When Ba3Fe2O6 (space group Imm2) is calculated with r²SCAN, the E_f is -2.39 eV per atom.

When LaHfTaO6 (space group Cm) is calculated with HSE, the E_f is -3.31 eV per atom.

When (CNCl)2(C2Cl6) (space group C2/m) is calculated with r2SCAN+D4, the E_f is 0.00 eV per atom.

When PaU3Sb5 (space group P63/mcm) is calculated with r2SCAN+rVV10, the E_f is -0.64 eV per atom.

When Ni2In-type MnFeGe (space group P63/mmc) is calculated with GGA-PBE, the E_f is -0.06 eV per atom.

We ran GGA-PBE on Pd3In (space group Pm-3m) and found that its E_f is -0.43 eV per atom. In experiments on Pd3In (I4/mmm), the formation enthalpy is -212.6 kJ/mol (powder, 320 K, liquid-tin solution calorimetry).

When Cr7O12 (space group R3c) is calculated with r2SCAN+U, the E_f is -2.16 eV per atom.

When NaCo2O4 (space group Pmmn) is calculated with r²SCAN, the E_f is -1.44 eV per atom.